First-principles data

La5Si3 in P63/mcm, (10-11) surface / LDA (remark: perhaps lowered by a distortion) / surface energy 0.93 J/m2
Ir2BeGa in Fm-3m / r2SCAN / shear modulus 120 GPa / Young's modulus 313 GPa
K2Zn3S4 in Ibam / HSE06 / computed band gap 3.77 eV; vs expt.: K2Zn3S4 (P2/c): band gap = 3.7 eV (powder, diffuse reflectance)
Fe2Co13 in C2/m / r2SCAN / shear modulus 109 GPa / Young's modulus 278 GPa
NbWO5 in P-1 / r2SCAN / density 6.89 g/cm³ / energy above competing phases 87 meV/atom / cohesive energy 6.57 eV/atom
Zr4TaAl3(411) slab in I4/mcm / r2SCAN / adsorption energy of whole H2O in r2SCAN -1.08 eV
MgHg2CdTe4 in I-42m / the study of doping limits (r²SCAN+rVV10, against HSE06's band edges) / n-type doping limit below the conduction-band bottom -0.08 eV / p-type doping limit above the valence-band top 0.04 eV
Sc3SiS2 in Immm / r²SCAN+rVV10 / density 3.39 g/cm³ / energy above competing phases 12 meV/atom / cohesive energy 5.67 eV/atom / states at Fermi level 0.28 per eV per atom